Compound, Space group, lab value, Functional, V/N [Å^3/atom]
cubic La₄Ge₃, I4̄3d, -, DFT-r2SCAN, 29.6
cubic manganese chromite (MnCr₂O₄), Fd3̄m, volume = 10.72 Å³/atom (diffraction), r2SCAN+U, 10.8
tetragonal tungsten trioxide, P4/nmm, volume = 13.83 Å³/atom (diffraction), r2SCAN+rVV10, 13.8
SrCaSi2N4, P21, -, DFT-r2SCAN, 12.6
monoclinic K₂NaBP₂, C2/m, volume = 27.16 Å³/atom (diffraction), r2SCAN+rVV10, 26.6
hexagonal Ba₃Al₄Si₂, P6̄2m, -, DFT-r2SCAN, 29.2
tetragonal Li₂BaRh₂, I4/mmm, -, DFT-r2SCAN, 20.3
tetragonal CsAgI₂, P4/nmm, -, DFT-HSE06, 44.2
LiBC2, Cmmm, -, DFT-r2SCAN, 8.4
orthorhombic Na₂HgF₄, Cmmm, -, DFT-HSE06, 16.1
monoclinic pertechnetyl fluoride (TcO₃F), P2₁/c, -, DFT-PBE, 16.5
rhombohedral Cs₄SrSn₃Se₉, R3, "volume = 34.71 Å³/atom (293 K, diffraction)", DFT-PBE, 37.6
NiFe3V2O8, C2/m, -, DFT-r2SCAN, 10.4
monoclinic manganese(III) fluoride (MnF₃), P2₁/c, MnF3 (C2/c): volume = 12.55 Å³/atom (diffraction), r2SCAN+U, 13.0
orthorhombic K₂PtP₂, Cmcm, -, DFT-PBE, 27.3
tetragonal NiIrP, P4/nmm, -, DFT-r2SCAN, 12.0
orthorhombic lithium aluminum hydride (LiAlH₄), C222₁, LiAlH4 (P21/c): volume = 11.47 Å³/atom (diffraction), DFT-r2SCAN, 13.7
monoclinic Ca₂PtRhO₆, P2₁/m, -, DFT-r2SCAN, 11.3
LaLu2Zn9, R-3m, -, DFT-r2SCAN, 17.8
hexagonal RhSCl, P6₃mc, -, r2SCAN+rVV10, 19.0
cubic Sc₄Os₇As₆, Im3̄m, -, DFT-r2SCAN, 15.8
orthorhombic Ra₃(O₂)F₄, Immm, -, r2SCAN+rVV10, 21.0
monoclinic LiCuFeF₆, C2, -, r2SCAN+U, 10.6
LiMnO2, I41/amd, LiMnO2 (Pmmn): volume = 9.23 Å³/atom (diffraction), r2SCAN+U+rVV10, 8.8
BaNi3As2, P6/mmm, -, DFT-r2SCAN, 17.1
Li2CdGeSe4, I-4, -, HSEsol, 24.2
CsLiBe2O3, Cm, -, r2SCAN+rVV10, 15.5
monoclinic phosphorus tetroxide (P₄O₈), C2/c, -, r2SCAN+D4, 13.4
hexagonal SrAgBi, P6₃/mmc, volume = 29.10 Å³/atom (diffraction), DFT-r2SCAN, 30.2
rhombohedral KPt₄As₂, R3̄m, -, DFT-r2SCAN, 20.1
tetragonal CsRbThBr₆, I4̄, -, r2SCAN+rVV10, 37.6
orthorhombic TlFeBr₃, Pnma, -, r2SCAN+U, 28.6